[BEEF-vdW] zinc silicate (R-3): lattice constant a = 14.155 Å, lattice constant c = 9.443 Å [experiment: a = 13.94, c = 9.309 Å (willemite, phenacite type)]
[r²SCAN0] chalcopyrite lithium indium telluride (I-42d), at the r2SCAN+rVV10 geometry: calculated least direct gap = 3.20 eV [experiment: band gap 1.46 eV (chalcopyrite)]
[r²SCAN, harmonic] skutterudite cobalt triarsenide (remark: without LO-TO splitting): highest zone-center phonon = 319 cm-1
[HLE17] Ba4Ga5LiSe12 (P-421c), at the r2SCAN+rVV10 geometry: calculated least direct gap = 2.35 eV
[HSE] rutile-type chromium dioxide: lattice constant a = 4.368 Å, lattice constant c = 2.922 Å [experiment: a = 4.422, c = 2.918 Å (rutile, single crystal, 298 K, X-ray diffraction)]
[SCAN] Cr5Ge3 (I4/mcm): spin moment of Cr = 2.90 μB
[r²SCAN0] zircon-type terbium vanadate (remark: 4f levels left out): calculated band gap = 5.69 eV
[GGA-PBEsol] L21 InMnNi2: magnetic moment = 1.04 μB/atom [experiment: saturation moment per atom 1.085 μB (low-temperature magnetization)]